Crystal & Symmetry & Case & Method & Remark & Result & measured \\
\hline
ordered Ba$_{0.5}$Sr$_{0.5}$Al$_4$ & C2/m, no. 12 & - & PET-OMAD-S (machine-learned potential) & - & Hill shear modulus 20.66 GPa; modulus of elasticity (Hill average) 54.58 GPa; ν$_{VRH}$ 0.321; longitudinal sound speed in the polycrystalline material 4.889 km/s; speed of sound (shear waves, polycrystal) 2.512 km/s; Debye temperature derived from elastic moduli 297.3 K & - \\
zinc-blende LiBr & - & - & PBE+D3 & - & Hill shear modulus 6.56 GPa; modulus of elasticity (Hill average) 17.99 GPa; single-crystal elastic constant C11 27.72 GPa; single-crystal elastic constant C12 21.03 GPa; single-crystal elastic constant C44 10.27 GPa & LiBr (NaCl structure, Fm-3m): shear modulus 15.02 GPa (polycrystal, 298 K, Voigt-Reuss-Hill average of single-crystal constants, from single-crystal elastic constants), Young's modulus 37.67 GPa (polycrystal, 298 K, Voigt-Reuss-Hill average of single-crystal constants, from single-crystal elastic constants) \\
Mg3N2O8 & P21/c & - & PBE & - & Hill shear modulus 41.98 GPa; modulus of elasticity (Hill average) 104.8 GPa; ν$_{VRH}$ 0.249; longitudinal sound speed in the polycrystalline material 6.848 km/s; speed of sound (shear waves, polycrystal) 3.961 km/s & - \\
ordered GeS$_{0.5}$Se$_{0.5}$ & R-3m, no. 166 & - & PBE & - & Hill shear modulus 47.02 GPa; modulus of elasticity (Hill average) 112.1 GPa; single-crystal elastic constant C11 119.5 GPa; single-crystal elastic constant C12 24.74 GPa; single-crystal elastic constant C13 38.13 GPa; single-crystal elastic constant C33 105.2 GPa & - \\
ordered InP$_{0.2}$As$_{0.8}$ & Cm, no. 8 & - & PET-OMat-S+D3(BJ) (machine-learned potential) & - & Hill shear modulus 26.29 GPa; modulus of elasticity (Hill average) 68.13 GPa; ν$_{VRH}$ 0.296; estimated Vickers hardness (empirical correlation) 3.970 GPa; longitudinal sound speed in the polycrystalline material 4.106 km/s; speed of sound (shear waves, polycrystal) 2.212 km/s & - \\
MnCo$_2$Pd & P4mm, no. 99 & - & PET-OMat-S (machine-learned potential) & - & Hill shear modulus 57.21 GPa; modulus of elasticity (Hill average) 152.6 GPa; ν$_{VRH}$ 0.334; longitudinal sound speed in the polycrystalline material 5.036 km/s; speed of sound (shear waves, polycrystal) 2.514 km/s; Debye temperature derived from elastic moduli 358.9 K & - \\
Sc$_3$TiN$_4$ & Pm-3m, no. 221 & - & LDA & - & Hill shear modulus 193.2 GPa; modulus of elasticity (Hill average) 460.7 GPa; single-crystal elastic constant C11 526.7 GPa; single-crystal elastic constant C12 111.4 GPa; single-crystal elastic constant C44 184.1 GPa & - \\
CrCuTe$_2$ & P4/mmm, no. 123 & - & PET-OMat-S (machine-learned potential) & - & Hill shear modulus 23.46 GPa; modulus of elasticity (Hill average) 62.66 GPa; single-crystal elastic constant C11 98.43 GPa; single-crystal elastic constant C12 58.56 GPa; single-crystal elastic constant C13 32.11 GPa; single-crystal elastic constant C33 127.8 GPa & - \\
ScYGaN3 & Cm & - & SevenNet-l3i5 (machine-learned potential) & - & Hill shear modulus 46.81 GPa; modulus of elasticity (Hill average) 124.6 GPa; ν$_{VRH}$ 0.331; longitudinal sound speed in the polycrystalline material 6.255 km/s; speed of sound (shear waves, polycrystal) 3.146 km/s; Debye temperature derived from elastic moduli 432.0 K & - \\
CuPt-ordered InP$_{0.5}$As$_{0.5}$ & - & - & MACE-MPA-0 (machine-learned potential) & - & Hill shear modulus 24.11 GPa; modulus of elasticity (Hill average) 63.84 GPa; single-crystal elastic constant C11 100.1 GPa; single-crystal elastic constant C12 44.24 GPa; single-crystal elastic constant C13 37.33 GPa; single-crystal elastic constant C33 106.0 GPa & - \\
InBi & P4/nmm, no. 129 & - & PET-OMat-S (machine-learned potential) & - & Hill shear modulus 11.22 GPa; modulus of elasticity (Hill average) 30.73 GPa; single-crystal elastic constant C11 58.38 GPa; single-crystal elastic constant C12 34.67 GPa; single-crystal elastic constant C13 33.17 GPa; single-crystal elastic constant C33 41.00 GPa & - \\
MgGeN$_2$ & R3m, no. 160 & - & WC & - & Hill shear modulus 63.15 GPa; modulus of elasticity (Hill average) 162.7 GPa; single-crystal elastic constant C11 234.3 GPa; single-crystal elastic constant C12 88.59 GPa; single-crystal elastic constant C13 53.84 GPa & - \\
wurtzite GaAs & - & - & PBEsol & - & Hill shear modulus 42.61 GPa; modulus of elasticity (Hill average) 106.1 GPa; single-crystal elastic constant C11 132.3 GPa; single-crystal elastic constant C12 44.88 GPa; single-crystal elastic constant C13 29.07 GPa & GaAs (F-43m): shear modulus 46.6 GPa, Young's modulus 117 GPa \\
ZrV$_2$ & Fd-3m, no. 227 & lattice parameters set to ZrFe$_2$ values & SevenNet-0 (machine-learned potential) & - & Hill shear modulus 18.26 GPa; modulus of elasticity (Hill average) 53.31 GPa; single-crystal elastic constant C11 247.4 GPa; single-crystal elastic constant C12 210.8 GPa; single-crystal elastic constant C44 18.23 GPa; ν$_{VRH}$ 0.460 & - \\
cubic perovskite AgMgF$_3$ & Pm-3m, no. 221 & lattice parameters set to NaMgF$_3$ values & SevenNet-l3i5 (machine-learned potential) & - & Hill shear modulus 38.54 GPa; modulus of elasticity (Hill average) 100.6 GPa; single-crystal elastic constant C11 151.4 GPa; single-crystal elastic constant C12 53.70 GPa; single-crystal elastic constant C44 32.87 GPa; ν$_{VRH}$ 0.306 & - \\
C$_3$Si & P-4m2, no. 115 & - & PET-OMAD-S (machine-learned potential) & - & Hill shear modulus 245.3 GPa; modulus of elasticity (Hill average) 565.3 GPa; single-crystal elastic constant C11 618.6 GPa; single-crystal elastic constant C12 8.49 GPa; single-crystal elastic constant C13 131.2 GPa; single-crystal elastic constant C33 685.3 GPa & - \\
In6GaAlN8 & Pm & - & GFN1-xTB (tight binding) & - & Hill shear modulus 31.15 GPa; modulus of elasticity (Hill average) 82.83 GPa; ν$_{VRH}$ 0.330; estimated Vickers hardness (empirical correlation) 4.704 GPa; longitudinal sound speed in the polycrystalline material 4.603 km/s; speed of sound (shear waves, polycrystal) 2.321 km/s & - \\
NiCuAl2 & P3m1 & - & EAM (force field) & doubtful: it relaxed to a cell whose proportions differ from the given one's by over 8% & Hill shear modulus 28.95 GPa; modulus of elasticity (Hill average) 77.40 GPa; single-crystal elastic constant C11 112.2 GPa; single-crystal elastic constant C12 65.17 GPa; single-crystal elastic constant C13 54.20 GPa; single-crystal elastic constant C33 140.6 GPa & - \\
Au & - & - & EAM (force field) & - & Hill shear modulus 26.63 GPa; modulus of elasticity (Hill average) 75.88 GPa; single-crystal elastic constant C11 183.4 GPa; single-crystal elastic constant C12 159.2 GPa; single-crystal elastic constant C44 44.78 GPa & shear modulus 27 GPa (fcc), Young's modulus 81 GPa (fcc, 293 K), C11 186 GPa (fcc), C12 161 GPa, C44 42 GPa (fcc) \\
TaAs & I41md & - & MACE-MPA-0 (machine-learned potential) & - & Hill shear modulus 130.3 GPa; modulus of elasticity (Hill average) 321.1 GPa; single-crystal elastic constant C11 377.6 GPa; single-crystal elastic constant C12 153.7 GPa; single-crystal elastic constant C13 121.7 GPa; single-crystal elastic constant C33 276.5 GPa & - \\
ordered HgS$_{0.75}$Se$_{0.25}$ & P3m1, no. 156 & lattice parameters set to Cd$_4$S$_3$Se values & Stillinger-Weber (force field) & - & Hill shear modulus 22.74 GPa; modulus of elasticity (Hill average) 61.22 GPa; single-crystal elastic constant C11 98.54 GPa; single-crystal elastic constant C12 52.73 GPa; single-crystal elastic constant C13 47.81 GPa; single-crystal elastic constant C33 102.7 GPa & - \\
ordered Mg$_{0.75}$Zn$_{0.25}$O & Cmmm, no. 65 & - & PBE & - & Hill shear modulus 98.60 GPa; modulus of elasticity (Hill average) 244.1 GPa & - \\
SrPbHf$_2$O$_6$ & P4/mmm, no. 123 & - & SevenNet-0 (machine-learned potential) & - & Hill shear modulus 87.37 GPa; modulus of elasticity (Hill average) 223.2 GPa; single-crystal elastic constant C11 323.8 GPa; single-crystal elastic constant C12 89.49 GPa; single-crystal elastic constant C13 88.98 GPa; single-crystal elastic constant C33 322.8 GPa & - \\
wurtzite GaP & P63mc & - & BLYP+D3 & - & Hill shear modulus 51.34 GPa; modulus of elasticity (Hill average) 124.3 GPa; single-crystal elastic constant C11 142.7 GPa; single-crystal elastic constant C12 40.43 GPa; single-crystal elastic constant C13 24.18 GPa & GaP (F-43m): shear modulus 56.5 GPa, Young's modulus 140 GPa \\
ZnTe & P6$_2$22, no. 180 & - & MACE-MPA-0+D3(BJ) (machine-learned potential) & - & Hill shear modulus 26.80 GPa; modulus of elasticity (Hill average) 69.79 GPa; ν$_{VRH}$ 0.302; longitudinal sound speed in the polycrystalline material 3.872 km/s; speed of sound (shear waves, polycrystal) 2.061 km/s; Debye temperature derived from elastic moduli 233.2 K & ZnTe (F-43m): shear modulus 23.5 GPa, Young's modulus 61.1 GPa, Poisson's ratio 0.31, longitudinal speed of sound 3.8 km/s (298 K), Debye temperature 225 K (from low-temperature elastic constants, on a single crystal) \\
PbCa2F6 & P-3m1 & - & PET-MAD-S 1.6 (machine-learned potential) & - & Hill shear modulus 33.12 GPa; modulus of elasticity (Hill average) 87.18 GPa; single-crystal elastic constant C11 117.6 GPa; single-crystal elastic constant C12 57.40 GPa; single-crystal elastic constant C13 58.57 GPa; single-crystal elastic constant C33 126.9 GPa & - \\
BeCd2 & Amm2 & - & PET-MAD-S 1.6 (machine-learned potential) & - & Hill shear modulus 25.72 GPa; modulus of elasticity (Hill average) 66.90 GPa & - \\
Na6BiAs & P4/mmm & - & MACE-MPA-0 (machine-learned potential) & - & Hill shear modulus 9.56 GPa; modulus of elasticity (Hill average) 24.89 GPa; single-crystal elastic constant C11 45.46 GPa; single-crystal elastic constant C12 1.68 GPa; single-crystal elastic constant C13 18.90 GPa; single-crystal elastic constant C33 21.58 GPa & - \\
In$_2$GaYN$_4$ & Pm, no. 6 & - & MACE-MPA-0 (machine-learned potential) & - & Hill shear modulus 37.33 GPa; modulus of elasticity (Hill average) 100.3 GPa; ν$_{VRH}$ 0.344; longitudinal sound speed in the polycrystalline material 5.132 km/s; speed of sound (shear waves, polycrystal) 2.503 km/s; Debye temperature derived from elastic moduli 335.9 K & - \\
ordered GaP$_{0.25}$As$_{0.75}$ & Pmm2, no. 25 & - & GFN1-xTB (tight binding) & - & Hill shear modulus 29.53 GPa; modulus of elasticity (Hill average) 76.10 GPa; ν$_{VRH}$ 0.288; estimated Vickers hardness (empirical correlation) 4.459 GPa; longitudinal sound speed in the polycrystalline material 4.601 km/s; speed of sound (shear waves, polycrystal) 2.508 km/s & - \\
ZnGeN$_2$ & R3m, no. 160 & - & PBE+D3 & - & Hill shear modulus 71.79 GPa; modulus of elasticity (Hill average) 184.8 GPa; single-crystal elastic constant C11 256.5 GPa; single-crystal elastic constant C12 104.6 GPa; single-crystal elastic constant C13 73.39 GPa; single-crystal elastic constant C33 287.8 GPa & - \\
ordered Sc$_{0.5}$Ga$_{0.5}$N & P4/mmm, no. 123 & - & PBE & - & Hill shear modulus 130.0 GPa; modulus of elasticity (Hill average) 317.4 GPa; single-crystal elastic constant C11 396.6 GPa; single-crystal elastic constant C12 53.01 GPa; single-crystal elastic constant C13 125.2 GPa; single-crystal elastic constant C33 304.0 GPa & - \\